DFT results

CaTi2Ga4 (I4/mmm); PET-OMat-S (machine-learned potential); average volume per atom: 18.0 Å³ per atom
Rb2NaAs (P63/mmc); HSE; average volume per atom: 36.4 Å³ per atom
orthorhombic Cs₃RbC₄O₄ (Amm2); r²SCAN; average volume per atom: 20.9 Å³ per atom
orthorhombic Hf₄TiW (Amm2); HSE; average volume per atom: 20.6 Å³ per atom
rhombohedral BeZn₃Se₃S (R3m); r²SCAN; average volume per atom: 20.5 Å³ per atom
tetragonal Zr₄CuNi (I422); EAM (force field); average volume per atom: 17.9 Å³ per atom
tetragonal WRh₃Al₂ (P4/mmm); GGA-PBEsol; average volume per atom: 13.5 Å³ per atom
trigonal Co₃CuAl₂ (P3m1); PET-OMat-S (machine-learned potential); average volume per atom: 12.1 Å³ per atom
monoclinic Sc₆Te₃S₂ (C2); SCAN+rVV10; average volume per atom: 23.2 Å³ per atom
tetragonal Rh₆CuNiAl₄ (I4/mmm); r²SCAN; average volume per atom: 13.0 Å³ per atom
tistarite (titanium(III) oxide); r²SCAN; average volume per atom: 10.3 Å³ per atom; vs measured: volume = 10.44 Å³/atom (diffraction)
HfTiNi2GaBi (Fdd2); GGA-PBEsol; average volume per atom: 17.2 Å³ per atom
Ru2GeSn (P4/mmm); optB88-vdW; average volume per atom: 16.1 Å³ per atom
orthorhombic tungsten dioxide (Fddd); r²SCAN; average volume per atom: 10.8 Å³ per atom; vs measured: WO2 (P21/c): volume = 11.09 Å³/atom (diffraction)
trigonal TlHgInBr₆ (P312); SOGGA11 (remark: doubtful: it relaxed to a cell whose proportions differ from the given one's by over 8%); average volume per atom: 46.6 Å³ per atom
monoclinic ThTlTe₂Br (P2₁/m); r²SCAN; average volume per atom: 40.4 Å³ per atom
triclinic AuAg₄In (P1̄); r²SCAN; average volume per atom: 18.0 Å³ per atom
orthorhombic Ba₄Y₄SbAs₃ (Amm2); r²SCAN; average volume per atom: 32.6 Å³ per atom
Al2Se3 (Cm); PET-MAD-S 1.6 (machine-learned potential); average volume per atom: 25.3 Å³ per atom; vs measured: Al2Se3 (Cc): volume = 24.63 Å³/atom (diffraction)
monoclinic ordered In₀.₂₅Al₀.₇₅P (Cm); GGA-PBEsol; average volume per atom: 21.6 Å³ per atom
monoclinic Cd₃AlGa₂As₃Se₃ (Cm); GGA-PBEsol; average volume per atom: 25.2 Å³ per atom
triclinic Zn₂Cd₃STe₄ (P1); GGA-PBEsol; average volume per atom: 29.6 Å³ per atom
Mg3N2 (P63/mmc); GGA-PBEsol; average volume per atom: 12.6 Å³ per atom
tetragonal NpCu₂Ge₂ (I4/mmm); MACE-MPA-0 (machine-learned potential); average volume per atom: 17.3 Å³ per atom
orthorhombic In₂SnTeO₈ (Cmmm); MACE-MPA-0 (machine-learned potential); average volume per atom: 12.9 Å³ per atom
monoclinic Fr₂ZnCdSbAs (Cm); r²SCAN; average volume per atom: 37.2 Å³ per atom
orthorhombic strontium orthostannate (Cmce); WC; average volume per atom: 15.1 Å³ per atom
monoclinic KAlSeS (C2); GGA-PBEsol; average volume per atom: 27.8 Å³ per atom
tetragonal PrFeSi (P4/nmm); r²SCAN (remark: doubtful: the cell isn't fully relaxed); average volume per atom: 19.8 Å³ per atom
orthorhombic LiPoSeS (F222); PET-MAD-S 1.6 (machine-learned potential); average volume per atom: 23.7 Å³ per atom
BaSrCa2Sn2 (Pmn21); r²SCAN; average volume per atom: 36.6 Å³ per atom
Pt7Zn2 (P-31m); HSE; average volume per atom: 14.8 Å³ per atom